First-principles data

When HgCu2I4 (I-42m) is measured, the band gap is 1.96 eV (film, optical measurement). GGA-PBEsol predicts that an In-on-Hg substitution in HgCu<sub>2</sub>I<sub>4</sub> [P-42m, tetragonal] (site fraction 1/4) has a calculated largest energy gap near the Fermi level of 0.686 eV and a calculated HOMO-LUMO energy gap ΔE<sub>HL</sub> of 0.000 eV.
EV93 gives BaCo2P2O8 [P-3] a calculated largest energy gap near the Fermi level of 1.332 eV and a calculated HOMO-LUMO energy gap ΔE<sub>HL</sub> of 1.332 eV.
HSE predicts that a neutral Al-on-In antisite in ordered In<sub>0.4</sub>Al<sub>0.6</sub>N [I-4m2, tetragonal] (simulation box of 50 atoms) has a calculated largest energy gap near the Fermi level of 2.741 eV and a calculated HOMO-LUMO energy gap ΔE<sub>HL</sub> of 2.741 eV.
PBE0 gives K<sub>4</sub>HClBr<sub>2</sub> [P2/m, monoclinic] a calculated largest energy gap near the Fermi level of 5.577 eV and a calculated HOMO-LUMO energy gap ΔE<sub>HL</sub> of 5.577 eV.